Formula; Space group; System; measured; Functional; Volume per atom [Å^3/atom]
Pd; -; -; volume 14.71 Å³/atom (diffraction); r2SCAN meta-GGA; 15.0
AlB2-type NbB₂; P6/mmm; -; -; r²SCAN+rVV10; 9.2
Ba4Mo3O10; I4/mmm; -; -; r2SCAN meta-GGA; 14.3
calcium silver germanide Ca₂AgGe₂; C2/m; -; -; r2SCAN meta-GGA; 22.9
vanadium nickel boride VNiB; Cmcm; -; -; r2SCAN meta-GGA; 9.5
YNiGe2; Cmcm; -; -; r2SCAN meta-GGA; 17.6
HfTeSe; P21/m; -; -; r²SCAN+rVV10; 28.6
CdInSbTe; R3m; -; -; r²SCAN+rVV10; 34.7
Ba(BrO₃)₂; Fdd2; -; Ba(BrO3)2 (C2/c): volume 17.99 Å³/atom (diffraction); r²SCAN+rVV10; 17.6
Ca2Mg2NiAs3; P63/mmc; -; -; r2SCAN meta-GGA; 21.6
strontium indium oxide Sr₃In₂O₆; I4/mmm; -; -; r2SCAN meta-GGA; 15.7
lithium niobium fluoride LiNbF₆; R3̄; -; -; r2SCAN meta-GGA; 13.4
cerium silicide CeSi; Pnma; -; volume 24.42 Å³/atom (diffraction); r2SCAN meta-GGA; 24.4
zirconium molybdenum oxide ZrMo₂O₈; C2/m; -; ZrMo2O8 (C2/c): volume 13.00 Å³/atom (diffraction); optB86b-vdW; 14.8
intermetallic Pr₂₄Mg₇Bi; P4/mmm; -; -; r2SCAN meta-GGA; 32.5
barium palladium arsenide BaPd₅As₂; Immm; -; -; r2SCAN meta-GGA; 18.9
A15 Nb3Al; Pm-3n; -; -; r2SCAN meta-GGA; 17.4
dysprosium thorium silicide Dy₂ThSi₄; Immm; -; -; r2SCAN meta-GGA; 21.0
CrAsO₄; I4₁md; -; -; r²SCAN+U; 9.6
intermetallic BaPd₃Au₂; P6/mmm; -; -; r2SCAN meta-GGA; 20.5
Cu2SiS3; Cmc21; -; -; HSE06+D3; 17.1
zirconium carbide Zr₃₆C; P3̄m1; spin-paired calculation; -; r2SCAN meta-GGA; 23.1
lanthanum zirconium nitride La₄ZrN₄; P3̄m1; -; -; r2SCAN meta-GGA; 18.9
intermetallic Ca₂Mg₃Ag₉; C222; -; -; r2SCAN meta-GGA; 20.0
calcium copper germanide CaCu₂Ge₂; I4/mmm; -; -; r2SCAN meta-GGA; 17.2
rubidium praseodymium chloride Rb₂PrCl₅; Pnma; -; -; r²SCAN+rVV10; 29.3
Pt2InSb; P-6m2; -; -; r2SCAN meta-GGA; 20.4
CaZnIn; Pnma; -; -; r2SCAN meta-GGA; 23.6
intermetallic La₄Rh₃; I4̄3d; -; volume 25.70 Å³/atom (diffraction); r²SCAN+rVV10; 25.4
Sc₄SiSe₃; I4/mmm; -; -; r²SCAN+rVV10; 20.2
zirconium nitride Zr₇N₈; C2/m; -; -; r²SCAN+rVV10; 12.6
ordered Mg₀.₁₂₅Cd₀.₈₇₅Te; F4̄3m; -; -; r²SCAN+rVV10; 34.4